{"compound": "Sc4AsTeSeS", "space_group": "Imma", "system": "Imma order with 100% unlike pairs", "method": "BEEF-vdW", "volume [Å³/atom]": 21.2}
{"compound": "TiOCl", "system": "free-standing 2D crystal", "method": "DFT-PBEsol", "work function [eV]": 5.17}
{"compound": "monoclinic As2SSe2", "space_group": "#12", "method": "rMS-RPBEl", "computed smallest direct gap [eV]": 0.880}
{"compound": "Cd3Be3SSe5", "space_group": "Cm", "method": "DFT-r2SCAN", "formation energy [eV/atom]": -0.78}
{"compound": "trigonal Al2MnV3C2", "space_group": "#156", "method": "SCAN+rVV10", "density of states within about 0.2 eV of the Fermi level [states/eV per atom]": 0.476, "spin polarisation near the Fermi level [%]": -17.41, "largest spin moment on one atom [μB]": 2.451}
{"compound": "rhombohedral HfSrS3", "space_group": "#148", "method": "DFT-PBEsol", "mean electron effective mass [m_e]": 0.80}
{"compound": "monoclinic C7H5FO2", "space_group": "#4", "method": "rVV10", "remark": "doubtful", "hole mass (harmonic mean over directions) [m_e]": 3.631}
{"compound": "tetragonal Ni4HfS4", "space_group": "#121", "method": "r²SCAN+rVV10", "volume [Å³/atom]": 16.2}
{"compound": "orthorhombic Zn3NiY2", "space_group": "#25", "system": "lattice parameters set to La2NiZn3 values", "method": "DFT-r2SCAN", "density of states within about 0.2 eV of the Fermi level [states/eV per atom]": 0.734}
{"compound": "tetragonal PdNi2Co", "space_group": "#123", "system": "+1% equibiaxial strain in (001)", "method": "EAM (force field)", "volume [Å³/atom]": 12.2}
{"compound": "Ba2PdSe", "space_group": "R-3m", "method": "MACE-MPA-0 (machine-learned potential)", "shear modulus (Hill average) [GPa]": 16.52, "Young's modulus (Hill average) [GPa]": 42.32, "elastic constant C11 [GPa]": 53.28, "elastic constant C12 [GPa]": 19.41, "elastic constant C13 [GPa]": 21.60, "elastic constant C33 [GPa]": 57.96}
{"compound": "cubic Ca3GeO5", "space_group": "#215", "method": "vdW-DF2", "mean electron effective mass [m_e]": 0.42}
{"compound": "VTa3B4", "space_group": "Pmm2", "method": "MACE-MPA-0 (machine-learned potential)", "lowest optical phonon at the zone centre (negative if imaginary) [cm⁻¹]": 120.3}
{"compound": "NiBi2O6", "space_group": "Pnnm", "method": "SCAN", "remark": "doubtful: it includes the strain energy of another functional's geometry", "formation energy [eV/atom]": -0.93}
{"compound": "hexagonal Fe3Ge", "system": "-3.6% equibiaxial strain in (0001)", "method": "SevenNet-0 (machine-learned potential)", "volume [Å³/atom]": 11.4, "experiment": "unstrained Fe3Ge (P63/mmc): volume = 12.21 Å³/atom (diffraction)"}
{"compound": "hexagonal AlTaTi", "space_group": "#194", "method": "DFT-PBEsol", "volume [Å³/atom]": 16.3}